Calculated properties

crystal; space group; case; method; remark; result; expt.
K₂ZnSnBi₂; P3m1, No. 156; -; PET-MAD-S 1.6 (machine-learned potential); doubtful: the cell is unstable against strain in DFT; "elastic constant C44 1.73 GPa; Poisson's ratio (Hill average) 0.349"; -
YSc3Pd4; P4/mmm; -; SevenNet-0 (machine-learned potential); -; "shear modulus (Hill average) 13.42 GPa; Young's modulus (Hill average) 38.58 GPa; elastic constant C11 124.4 GPa; elastic constant C12 83.14 GPa; elastic constant C13 98.89 GPa; elastic constant C33 120.7 GPa"; -
ZnAs; Pbca, No. 61; -2.4% uniaxial strain parallel to [010]; r2SCAN; -; "lowest optical phonon at the zone centre (negative if imaginary) 55.83 cm⁻¹; mean lattice thermal conductivity at 300 K 3.215 W/(m K); mean lattice thermal conductivity at 300 K with a single isotope of each element 3.230 W/(m K)"; unstrained ZnAs (Pbca): thermal conductivity = 2 W/(m K) (295 K, total conductivity measured at 2-400 K)
CdZn₃SeTe₃; R3m, No. 160; pressurized to 8 GPa; BEEF-vdW; -; calculated band gap 1.23 eV; -